DFT results

Ba$_5$In$_4$S$_7$Te$_4$ (space group Imm2, no. 44) | r²SCAN+rVV10 | crystallographic density D$_x$: 4.94 g/cm3 | formation energy ΔE$_{cp}$ relative to the most competing phases: 1 meV atom⁻¹ | atomisation energy per atom: 4.23 eV per atom
BCoFe (space group Fmmm, no. 69) | G0W0@PBEsol | inelastic lifetime τ of 2 eV electrons from PBEsol-based G0W0: 2.6 fs | PBEsol+G₀W₀ inelastic mean free path (IMFP) of 2 eV electrons: 0.9 nm | PBEsol+G₀W₀ inelastic mean free path (IMFP) of 5 eV electrons: 0.8 nm | inelastic lifetime τ of 2 eV holes from PBEsol-based G0W0: 2.5 fs | hot-hole inelastic scattering length at 2 eV by G0W0 starting from PBEsol: 0.5 nm | majority-to-minority electron IMFP ratio λ↑/λ↓ at 2 eV from G₀W₀ with a PBEsol starting point: 5.1
O$_5$SrV$_2$ (space group Pmmn, no. 59) | r²SCAN+U | Λ$_{50}$ (r2SCAN+U phonon BTE, 300 K): 29.3 nm | Γ$_{4ph}$/Γ$_{total}$ of heat-carrying phonons at 300 K (r2SCAN+U, BTE): 6.0 %
Ba$_2$O$_9$V$_3$ (space group P2$_1$, no. 4) | DFT-r2SCAN | maximum magnetic moment on an individual atom: 0.69 μB | volume magnetization μ$_{0M}$: 0.00 T | energy by which FM order is favored over the best competing order: -4 meV per magnetic atom
lanthanum oxyiodide (space group P4/nmm, no. 129) | rev-vdW-DF2 | theoretical minimum direct band gap: 3.18 eV; vs expt.: band gap 4.82 eV (powder, diffuse reflectance)
IrLa$_4$O$_7$ (space group C2/m, no. 12) | DFT-r2SCAN (remark: the magnetic order is undecided) | magnetic moment: 0.03 Bohr magnetons per atom
Ge$_2$La$_2$Se (space group R-3m, no. 166) | r²SCAN with spin-orbit coupling | r²SCAN bandgap E$_g$ with SOC: 0.00 eV
Mg$_2$O$_3$Sr (space group Immm, no. 71) | DFT-HSE06 | phonon thermal conductivity in the direction of highest conductivity at 300 K from HSE06 Boltzmann transport calculations: 12.64 W/(m K)
metaarsenous acid (space group Pna2$_1$, no. 33) | r²SCAN+rVV10 | modulus of rigidity (G): 10 GPa | modulus of elasticity in tension: 26 GPa
CuZn2InSe4 (space group I-42m) | DFT-r2SCAN | modulus of rigidity (G): 27 GPa | modulus of elasticity in tension: 70 GPa
GeSc$_4$Te$_3$ (space group Cmmm, no. 65) | DFT-r2SCAN | average volume per atom: 24.5 A^3/atom
MgMoTeO6 (space group P21212) | r²SCAN+rVV10 | magnetic moment: 0.00 Bohr magnetons per atom
Li$_4$O$_{12}$Sn$_2$Ti$_3$ (space group C2/c, no. 15) | DFT-HSE06 | theoretical minimum direct band gap: 4.48 eV | bandgap calculated with spin–orbit coupling (SOC): 4.49 eV | crystallographic density D$_x$: 4.30 g/cm3 | formation energy ΔE$_{cp}$ relative to the most competing phases: 67 meV atom⁻¹
BInTi$_3$ (space group Pm-3m, no. 221), (110) slab | DFT-r2SCAN | γ$_{surf}$: 2.37 J/m^2
OSe$_3$Zn$_4$ (space group P-43m, no. 215) | a thermal average over PBEsol's bands (fitted to HSE06's) | m*$_{cond}$ (electrons, HSE06 bands): 0.156 m₀
Ba2Ge2Te5 (space group Pna21) | Boltzmann equation in r²SCAN | r2SCAN BTE coherent share of κ$_{lat}$ at 300 K: 20.35 % | ratio of maximum to minimum directional lattice thermal conductivity at 300 K from the Boltzmann transport equation with the r2SCAN functional: 1.12 | worst-direction phonon thermal conductivity k$_{ph}$ at 300 K (Boltzmann transport, r2SCAN): 0.62 W/(m K) | mean relative spectral width of the phonon modes at 300 K from Boltzmann transport theory at the r²SCAN level: 1.81 % | average lattice thermal conductivity at 300 K (r2SCAN): 0.65 W/(m K)
As$_2$O$_6$S (space group P2$_1$2$_1$2, no. 18) | r²SCAN+rVV10 | crystallographic density D$_x$: 3.68 g/cm3 | formation energy ΔE$_{cp}$ relative to the most competing phases: -28 meV atom⁻¹ | atomisation energy per atom: 4.25 eV per atom
fcc praseodymium, (100) slab | r²SCAN+rVV10 | E$_{vac}$ − E$_F$: 2.76 eV; vs expt.: Pr (P63/mmc): work function 2.7 eV (mean of literature values)
AsHf$_4$Ni (space group I422, no. 97), (321) slab, no spin | DFT-r2SCAN | γ$_{surf}$: 2.07 J/m^2
chalcopyrite copper aluminum ditelluride, temperature: 300, mass of: Al, mass: 63.5 | Boltzmann equation in r²SCAN, with Al's mass set to 63.5 | average lattice thermal conductivity at 300 K (BTE, r2SCAN) with the atomic mass of one element changed: 10.81 W/(m K) | largest principal value of the r2SCAN BTE lattice thermal conductivity tensor at 300 K with the mass of one element artificially altered: 10.83 W/(m K) | κ$_{lat}$ along the lowest-conductivity axis (T = 300 K, BTE, r²SCAN, mass of one atomic species changed): 10.80 W/(m K) | κ$_{lat}$ anisotropy ratio (max/min) at 300 K from the r2SCAN phonon BTE with mass substitution on a single element: 1.00 | direction-averaged κ$_L$ at 300 K without isotope scattering (r2SCAN phonon BTE, modified atomic mass for one element): 11.00 W/(m K) | mean fractional linewidth ⟨Γ/ω⟩ at T = 300 K from the phonon BTE (r2SCAN, one element assigned a different mass): 1.00 %
Ca$_3$InO$_7$Sb (space group I4mm, no. 107) | DFT-HSE06 | average volume per atom: 13.8 A^3/atom
Cu2V2O7 (space group P-1) | r²SCAN+U | Λ$_{50}$ (r2SCAN+U phonon BTE, 300 K): 25.3 nm | Γ$_{4ph}$/Γ$_{total}$ of heat-carrying phonons at 300 K (r2SCAN+U, BTE): 16.7 % | r2SCAN+U lattice thermal conductivity at 300 K for a grain size of 50 nm, normalized to the bulk value: 71.6 %
Au$_4$MgSc$_3$ (space group R-3m, no. 166), (01-18) slab | r²SCAN+rVV10 | E$_{vac}$ − E$_F$: 3.84 eV
tau-manganese aluminum | r²SCAN, with independent particles | optical constant k of the film at 193 nm: 2.27 | optical constant n of the film at a wavelength of 193 nm: 1.64 | thickness needed to block 193 nm light to OD 3: 47 nm